At the r²SCAN level, trigonal In₃P₂N (No. 156) shows a minimum optical phonon frequency ω_min at the Γ point (imaginary modes negative) of 46.75 cm-1.
At the PBEsol level, tetragonal MoPt₂Ni (No. 123) (remark: doubtful: differences from other cells or methods may come from unequal k-meshes, smearings or other settings) shows a minimum optical phonon frequency ω_min at the Γ point (imaginary modes negative) of 96.52 cm-1.
According to Stillinger-Weber (force field), trigonal Cd₂HgZnTe₄ (No. 156) (strained +2.25% in shear between [0001] and [112̄0]) has a minimum optical phonon frequency ω_min at the Γ point (imaginary modes negative) of 31.22 cm-1.
At the r²SCAN level, tetragonal Ba₄MgTe₅ (No. 139) shows a minimum optical phonon frequency ω_min at the Γ point (imaginary modes negative) of -135.7 cm-1.
According to r²SCAN, Pd3In (Pm-3m) (+2% uniaxial strain along [001], other dimensions held) has a minimum optical phonon frequency ω_min at the Γ point (imaginary modes negative) of 109.5 cm-1.
According to PBEsol, rhombohedral Ga₇P₅As₂ (No. 160) has a minimum optical phonon frequency ω_min at the Γ point (imaginary modes negative) of 40.35 cm-1.
According to CHGNet 0.3.0 (machine-learned potential), monoclinic ordered GaP₀.₂₅Sb₀.₇₅ (No. 8) (-2.4% equibiaxial strain in (001), other strain components zero) has a minimum optical phonon frequency ω_min at the Γ point (imaginary modes negative) of 39.43 cm-1.
According to HSE06+D3, TiSb2O6F2 (P-3) has a minimum optical phonon frequency ω_min at the Γ point (imaginary modes negative) of 76.11 cm-1.
At the N12 level, tetragonal CdSc₂S₄ (No. 111) (lattice fixed to that of CdAl₂S₄) shows a minimum optical phonon frequency ω_min at the Γ point (imaginary modes negative) of 56.62 cm-1, an average ε∞ of 6.029, a polarization-averaged long-wavelength refractive index of 2.455 and a ne − no of 0.000.
According to MACE-MPA-0 (machine-learned potential), Pb2Sn2HgS5 (Cm) (+1.5% biaxial strain in the (010) plane) has a minimum optical phonon frequency ω_min at the Γ point (imaginary modes negative) of 23.28 cm-1.
At the r²SCAN level, hexagonal Sc₂PBi (No. 194) (+1.5% (112̄0) biaxial strain) shows a minimum optical phonon frequency ω_min at the Γ point (imaginary modes negative) of 55.09 cm-1.
At the PBEsol level, rhombohedral LaPdCuZn (No. 160) (-3.6% (112̄0) biaxial strain) shows a minimum optical phonon frequency ω_min at the Γ point (imaginary modes negative) of 83.85 cm-1.
According to PET-MAD-S 1.6 (machine-learned potential), cubic CsRbV₂N₄ (No. 216) has a minimum optical phonon frequency ω_min at the Γ point (imaginary modes negative) of -66.43 cm-1.
According to MACE-MPA-0 (machine-learned potential), orthorhombic Zr₄IrCu (No. 65) has a minimum optical phonon frequency ω_min at the Γ point (imaginary modes negative) of 54.21 cm-1.
According to r²SCAN, monoclinic Sr₄AsI₅ (No. 12) has a minimum optical phonon frequency ω_min at the Γ point (imaginary modes negative) of 28.85 cm-1.
In the lab, unstrained WS2 (P63/mmc) shows a thermal conductivity of 53 W/(m K) (bilayer) and a thermal conductivity of 124 W/(m K) (in the basal plane, 295 K). According to r2SCAN+D3(BJ), 3R-WS₂ (strained +3% in shear between [11̄00] and [112̄0]) has a minimum optical phonon frequency ω_min at the Γ point (imaginary modes negative) of 296.8 cm-1, an isotropic average of the lattice thermal conductivity tensor at 300 K of 131.9 W m⁻¹ K⁻¹, a 300 K lattice thermal conductivity (LTC) transverse to the c axis of 196.1 W m⁻¹ K⁻¹ and a Tr(κL)/3 at 300 K with zero isotopic mass variance of 176.8 W m⁻¹ K⁻¹.